Computed values

Crystal, Symmetry, System, measured, Method, Remark, Result
Li3SbNi2O6, C2/m, "neutral interstitial Li, 36-atom host supercell", -, r2SCAN+rVV10, -, net magnetic moment of the simulation cell (spin only) 11.02 μB; highest spin moment of any atom 1.640 μB
BiSnAg(11-20) slab, R-3m, t_film = 9.0 Å, -, DFT-HSE06, -, WF 4.45 eV
Mg2Mo3O8, P63mc, -, -, DFT-HSE06, -, computed maximum gap around the Fermi energy 1.901 eV; computed energy separation between the highest filled and lowest empty states 1.901 eV
GaMn2Ge(110) slab, I4mm, t_film = 5.7 Å, -, DFT-HSE06, -, net magnetic moment μ 2.03 μB per atom
SrLiP(11-20) slab, P-6m2, t_film = 6.4 Å, -, DFT-r2SCAN, -, surface energy 0.99 J m-2
FeZr6As2, P-62m, -, -, PET-OMat-S (machine-learned potential), -, bulk modulus 117 GPa
GaLa3O6, Cmc21, -, -, DFT-HSE06, -, cell length a 9.391 Å; b lattice parameter 11.81 Å; c-axis length 5.670 Å
Zn2Au2MgSr, P-3m1, -, -, DFT-PBEsol, -, lowest Γ-point phonon frequency excluding acoustic modes (imaginary reported as negative) 51.85 cm⁻¹
NiCu4, I4/mmm, "(101) surface, 7.4 Å film", -, HISS, -, WF 4.38 eV
AgLa2Si3(11-20) slab, P-6m2, t_film = 6.3 Å, -, r2SCAN+SOC, doubtful: it includes the strain energy of another functional's geometry, surface energy 1.11 J m-2
CoFeLa2CGe2(010) slab, Cm, t_film = 4.0 Å, -, DFT-PBEsol, -, D(E) averaged from about 0.2 eV below to about 0.2 eV above EF 0.818 states/eV per atom; electron spin polarization in an energy window around EF 1.67 %; highest spin moment of any atom 0.665 μB
Ag2Ni3Co5, P3m1, -, -, DFT-HSE06, doubtful, ΔHf 0.02 eV/atom
Rh3In4, R-3m, "(10-11) surface, 11.5 Å film", -, DFT-r2SCAN, -, nearest-neighbor distance averaged over all atoms 2.672 Å; slab thickness d between the centres of the outermost atoms 10.52 Å; closest atom–atom distance 2.617 Å
Ga3SiCPN2, Pm, -, -, WC, doubtful: it includes the strain energy of another functional's geometry, enthalpy of mixing ΔH_mix from the Pm end members Ga3SiCN3 and Ga3SiCP3 139.0 meV/atom
RuSr2LiO6(100) slab, I4/m, t_film = 8.2 Å, -, SevenNet-l3i5 (machine-learned potential), "doubtful: the cells may differ in a second way, such as a distortion that only some of them made, so their differences needn't come from the stated change", surface energy 0.62 J m-2
Ga3InAsPSb2, I212121, -, -, PBEsol+D3(BJ), doubtful: it includes the strain energy of another functional's geometry, enthalpy of mixing ΔH_mix from the P-4m2 end members InGa3P2Sb2 and InGa3As2Sb2 -0.114 meV/atom
Al2PAs(100) slab, Pca21, t_film = 13.6 Å, -, DFT-HSE06, -, surface energy 0.68 J m-2
In3Ga2Al2Sb7, Cm, -, -, DFT-r2SCAN, -, computed maximum gap around the Fermi energy 0.253 eV; computed energy separation between the highest filled and lowest empty states 0.253 eV
Mo5Se9Te, Cm, -, "MoSe1.8Te0.2 (alloy, P63/mmc): optical gap = 1.49 eV (1 layer, photoluminescence peak)", HSE06+D3(BJ), -, computed energy band gap 1.35 eV
Mo2Ru3Ni, P3m1, -, -, vdW-DF3-opt1, -, D(E) averaged from about 0.2 eV below to about 0.2 eV above EF 1.066 states/eV per atom
InWO4(010) slab, Cmmm, t_film = 10.5 Å, -, HSEsol, -, D(E) averaged from about 0.2 eV below to about 0.2 eV above EF 0.389 states/eV per atom
Zn2Cu3Mg, P63/mmc, -, -, DFT-PBEsol, -, atomic volume 13.4 Å3/atom
Zn2Cr3GaSe8, R-3m, "neutral Se vacancy (next to 2 Cr, 1 Ga and 1 Zn), 28-atom cell", -, DFT-r2SCAN, "not the ground state; doubtful: the moment doesn't fit the electron count, so bands are partly filled on this k-mesh", net magnetic moment of the simulation cell (spin only) 19.78 μB; highest spin moment of any atom 3.443 μB
Ta4SiSe8, F-43m, -, -, rVV10, doubtful: it includes the strain energy of another functional's geometry, ΔHf -0.56 eV/atom